hexagonal Ag$_{4}$CuAl$_{5}$ in P$\bar{6}$m2, at 3 GPa; PBEsol; electronic DOS in a window of about ±0.2 eV centered on the Fermi energy 0.248 states/eV per atom
rhombohedral In$_{2}$GaAl$_{2}$N$_{5}$ in R3m; LDA; direction-averaged hole mass m$_{h}$ (harmonic mean) 0.475 m₀
trigonal titanium disulfide (TiS$_{2}$) in P$\bar{3}$m1; optB88-vdW; electronic DOS in a window of about ±0.2 eV centered on the Fermi energy 0.118 states/eV per atom
orthorhombic HfWN in Cmmm; PW91; electronic DOS in a window of about ±0.2 eV centered on the Fermi energy 0.656 states/eV per atom
cubic KO$_{4}$I in F$\bar{4}$3m, on the lattice of RbO4I; PBE; calculated smallest direct gap 2.182 eV
trigonal Cd$_{3}$STe$_{2}$ in P3m1; PET-OMat-S (machine-learned potential); cell volume per atom 32.8 Å³ per atom
monoclinic ZrSiN$_{2}$O in Cc; PBEsol; electron effective mass 2.19 m₀
tetragonal MgNd in P4/mmm, +1% biaxial strain in the (001) plane; PBEsol; lattice constant a 3.867 Å
rutile vanadium dioxide, -3.6% uniaxial strain along [001]; PBE; cell volume per atom 9.8 Å³ per atom [experiment: unstrained VO2 (P42/mnm): volume 9.77 Å³/atom (diffraction)]
orthorhombic GeSiO$_{4}$ in Cmmm, +3.38% shear strain between [001] and [100]; PBE; energy relative to the unstrained structure 6.554 meV/atom; shearing stress 6.947 GPa
rhombohedral ZnTlInO$_{4}$ in R3m; r²SCAN; direction-averaged hole mass m$_{h}$ (harmonic mean) 0.473 m₀
trigonal In$_{2}$BPSb$_{2}$ in P3m1; PBE; calculated VBM–CBM gap 0.00 eV
tetragonal IrRhAl$_{2}$ in P4/mmm; revTPSS; electronic DOS in a window of about ±0.2 eV centered on the Fermi energy 0.267 states/eV per atom; mean Fermi speed 4.494 10⁵ m/s
cubic tungsten dioxide (WO$_{2}$) in Pa$\bar{3}$; PBEsol; electronic DOS in a window of about ±0.4 eV centered on the Fermi energy 0.975 states/eV per atom
fcc yttrium in Fm$\bar{3}$m; PBEsol; bulk modulus B$_{0}$ 42 GPa [experiment: Y (hexagonal, P63/mmc): bulk modulus 41.2 GPa]
trigonal ScGe$_{2}$SbTe$_{5}$ in P3m1; PBE+rVV10L (remark: doubtful: it includes the strain energy of another functional's geometry); formation energy from the elements -0.39 eV per atom
hexagonal dinickel germanide (Ni$_{2}$Ge) in P6$_{3}$/mmc, at 6 GPa; LDA (VWN); calculated VBM–CBM gap 0.00 eV
monoclinic SiGe$_{2}$N$_{4}$ in P2$_{1}$/m; PBE; electron effective mass 0.33 m₀
WC-type molybdenum mononitride in P$\bar{6}$m2; SevenNet-0 (machine-learned potential); G$_{Hill}$ 102.6 GPa; aggregate Young's modulus Y (VRH) 278.8 GPa; elastic modulus C$_{11}$ 424.4 GPa; elastic modulus C$_{12}$ 278.6 GPa; elastic modulus C$_{13}$ 224.8 GPa; elastic modulus C$_{33}$ 693.8 GPa [experiment: MoN (P63mc): shear modulus 190 GPa (ultrasonic sound velocities)]
hexagonal W$_{3}$MoS$_{8}$ in P$\bar{6}$m2, +0.75% biaxial strain in the (0001) plane; GFN1-xTB (tight binding); calculated smallest direct gap 0.984 eV [experiment: Mo0.25W0.75S2 (alloy, P63/mmc): optical gap 1.9 eV (1 layer, reflectance contrast at room temperature)]
orthorhombic In$_{2}$B$_{3}$N$_{5}$ in Fmm2, at 0.5 GPa; SCAN (remark: doubtful); direction-averaged hole mass m$_{h}$ (harmonic mean) 1.060 m₀
tetragonal Zn$_{2}$SSe in P$\bar{4}$m2; LDA; electron effective mass 0.12 m₀
antifluorite potassium telluride, at 1 GPa; r2SCAN+D3(BJ); cell volume per atom 41.8 Å³ per atom [experiment: K2Te (Fm-3m) at ambient pressure: volume 46.50 Å³/atom (diffraction)]
orthorhombic silver gallium sulfide (AgGaS$_{2}$) in Ama2; PBEsol; ρ 4.683 g/cm3; nearest-neighbor distance averaged over all atoms 2.328 Å; lattice constant a 7.915 Å; b lattice parameter 7.984 Å; c-axis lattice parameter 10.85 Å; mean distance d$_{avg}$ of the 4 nearest atoms from the S site 2.411 Å [experiment: AgGaS2 (tetragonal, I-42d): density 4.701 g/cm³ (single crystal)]
IrO2 in P42/mnm, +1% uniaxial strain along [001]; r²SCAN; cell volume per atom 10.6 Å³ per atom [experiment: unstrained IrO2 (P42/mnm): volume 10.68 Å³/atom (diffraction)]
Ti2MoC2Si in P63mc; PET-MAD-S 1.6 (machine-learned potential); G$_{Hill}$ 111.7 GPa; aggregate Young's modulus Y (VRH) 279.4 GPa; elastic modulus C$_{11}$ 307.4 GPa; elastic modulus C$_{12}$ 107.0 GPa; elastic modulus C$_{13}$ 140.8 GPa; elastic modulus C$_{33}$ 290.3 GPa
rhombohedral In$_{3}$Ga$_{2}$P$_{5}$ in R3m, -1.5% biaxial strain in the (0001) plane; PBEsol; cell volume per atom 22.7 Å³ per atom
BaSrHfTiO6 in Pmmm, +0.75% uniaxial strain along [001]; PBEsol; cell volume per atom 13.2 Å³ per atom
MnV3O6F2 in Amm2; PBE+U; largest on-site spin moment 4.080 μ_B
PtS2, sheet, on the lattice of PtSe2; HSE06; electron affinity χ 4.61 eV
orthorhombic GeHf$_{3}$O$_{8}$ in Amm2; MACE-MPA-0 (machine-learned potential); cell volume per atom 12.0 Å³ per atom
zinc-blende boron arsenide; GW (G0W0@LDA); calculated VBM–CBM gap 1.88 eV [experiment: band gap 1.82 eV (zincblende)]